First-principles data

TiZrCN (space group P4/mmm) | DFT-PBEsol | lowest zone-centre optic mode frequency (negative when imaginary): 236.8 cm^-1
(112̄0) KMgAs surface (space group P6₃mc), d_slab = 6.7 Å | revTPSS | valence band maximum below the vacuum level: 3.79 eV
In₃Ga₃PAs₅ (space group Pmm2), neutral In monovacancy (next to 2 As and 2 P), 24-site supercell, all Δμ = 0 relative to the elemental phases | rSCAN (remark: doubtful: it includes the strain energy of another functional's geometry) | defect formation enthalpy ΔH_f: 3.86 eV
ordered GaP₀.₂₅As₀.₇₅ (space group R3m), substitutional Te on the As site (site 1 of 3), 8.33% Te-doped | DFT-PBE | theoretical largest gap near E_F: 0.768 eV | theoretical E_LUMO − E_HOMO: 0.000 eV [experimental value: GaP0.25As0.75 (alloy, F-43m): band gap = 1.72 eV (film, photoluminescence)]
ZrPt₃Si₄ (space group Pm), neutral Pt antisite on the Si site (site 4 of 4), 32-site supercell, all Δμ = 0 relative to the elemental phases | DFT-PBE | defect formation enthalpy ΔH_f: 0.05 eV
(010) Ta₃WMo₂ surface (space group Amm2), d_slab = 8.0 Å | EAM (force field) | γ_surf: 2.52 J m-2
(111) fcc ruthenium surface, d_slab = 4.4 Å | DFT-PBE | γ_surf: 2.24 J m-2
alpha-cesium tin iodide (space group Pm3̄m) | DFT-r2SCAN | volume: 48.2 Å³ per atom [experimental value: CsSnI3 (Pnma): volume = 43.59 Å³/atom (300 K, diffraction)]
(110) NiCoAl surface (space group F4̄3m), d_slab = 7.8 Å | DFT-PBE | theoretical band gap: 0.00 eV
(101̄0) wurtzite lithium iodide surface, d_slab = 15.8 Å | DFT-HSE06 | theoretical E_g (direct): 5.348 eV [experimental value: LiI (P63mc): optical gap = 6.12 eV (film, exciton spectrum)]
ordered Si₀.₅Sn₀.₅ (space group Pmma), substitutional Sb on the Si site, 6.25% Sb-doped | DFT-PBEsol | theoretical E_LUMO − E_HOMO: 0.000 eV
rhombohedral lanthanum gallate | MACE-MPA-0+D3(BJ) (machine-learned potential) | volume: 11.9 Å³ per atom [experimental value: volume = 11.91 Å³/atom (diffraction)]
InTe, sheet | HSE03 | theoretical largest gap near E_F: 1.811 eV | theoretical E_LUMO − E_HOMO: 1.811 eV
Cu₄BiSb₃S₈ (space group Pm) | PET-OMAD-S (machine-learned potential) | Voigt–Reuss–Hill shear modulus: 26.82 GPa | VRH-averaged elastic modulus E: 69.82 GPa | Γ-point frequency of the computational cell's topmost phonon branch: 338.0 cm^-1 | enthalpy of mixing ΔH_mix from the Pnma end members CuBiS₂ and CuSbS₂: 1.065 meV atom⁻¹ | Voigt-Reuss-Hill Poisson ratio ν_VRH: 0.301 | polycrystalline P-wave velocity: 4.123 km/s
ZnSnS₃ (space group R3c) | DFT-PBE | a-axis length: 6.432 Å | c-axis lattice parameter: 17.38 Å
ordered W₀.₇₅Mo₀.₂₅N (space group P3m1), neutral Mo monovacancy, 32-atom supercell | DFT-PBE | mean outward displacement of first-shell atoms from the defect site: 0.059 Å | maximum host-atom displacement Δr_max: 0.235 Å
calcium plumbate (Ca₂PbO₄) (space group Pbam), (010) face, d_slab = 14.6 Å | DFT-PBE | valence band maximum below the vacuum level: 4.74 eV
MnPtSb, slab cut parallel to the (110) plane, thickness ≈ 11 Å, Sc substituted for the outermost Mn | DFT-PBE | net magnetization: 0.82 μB/atom
MoVS₄ (space group P6̄m2), substitutional Cl on the S site (next to 3 Mo), substituted fraction x = 1/16 | DFT (LDA) (remark: doubtful: it includes the strain energy of another functional's geometry) | substitutional energy: 0.17 eV
WMoS₂Se₂ (space group Cm), atomically thin sheet, number of layers: 3 | PET-OMAD-S+D3(BJ) (machine-learned potential) | cleaving energy: 0.92 J m-2
ordered Al₀.₅Ga₁.₅O₃ (space group Cm) | DFT-PBEsol | mean nearest-neighbour (NN) distance of gallium for a coordination number of 4: 1.884 Å | mean nearest-neighbour (NN) distance of aluminum for a coordination number of 4: 1.900 Å
SnPtS₄ (space group P2/m), atomically thin sheet, number of layers: 2 | PBE+D3(BJ) | valence band maximum below the vacuum level: 6.09 eV
(112̄0) ordered Sn₀.₂₅Si₀.₇₅ surface (space group R3m), H-capped slab of thickness 6.1 Å | HSE06@PBE | theoretical band gap: 2.07 eV
MgAg₃ (space group I4/mmm), neutral Mg antisite on the Ag site (site 1 of 2), 32-atom supercell | LAK | density of states within about 0.4 eV of the Fermi energy: 0.256 states/eV per atom
MnHg₂S₃ (space group I4̄m2) | DFT-PBE | theoretical largest gap near E_F: 0.353 eV | theoretical E_LUMO − E_HOMO: 0.353 eV
TaW₃S₄Se₄ (space group P3m1), substitutional In on the W site (site 3 of 3), substituted fraction x = 1/9 | PBE+D3(BJ) | a-axis length: 3.295 Å | c-axis lattice parameter: 24.69 Å | average distance from the dopant site to its 6 nearest neighbors: 2.676 Å | change in cell volume per atom: 2.381 %
GeSc2SeTe3 (space group Imm2), (010) surface, 8.8 Å film | BLYP | theoretical E_g (direct): 0.717 eV
Li₂CPN (space group Fmm2) | DFT-PBEsol | crystallographic density D_x: 1.319 g cm⁻³ | mean NN distance: 1.740 Å | average distance between each N atom and its closest neighbour: 1.216 Å | average distance between each P atom and its closest neighbour: 1.671 Å
(001) RuNiGe₂ surface (space group P2₁), d_slab = 9.5 Å | revPBE | density of states within about 0.2 eV of the Fermi energy: 0.585 states/eV per atom
(110) PbSi₅ surface (space group C2/m), d_slab = 11.6 Å | DFT-PBE | electron work function: 4.92 eV
(100) PtNiSi₂ surface (space group Pmn2₁), d_slab = 3.5 Å | DFT-r2SCAN | electron work function: 4.60 eV
ordered In₀.₅Ga₀.₅P (space group P3m1), neutral P monovacancy (site 6 of 6), 36-atom supercell | PBE+D3 (remark: doubtful) | net spin magnetization integrated over the cell: 0.334 μ_B | maximum local spin moment: 0.024 μ_B